First-principles data

crystal, symmetry, functional, volume per atom [Å³/atom], expt.
HfGeO4, Cmmm, DFT-PBE, 11, HfGeO4 (I41/a): volume 10.34 Å³/atom (diffraction)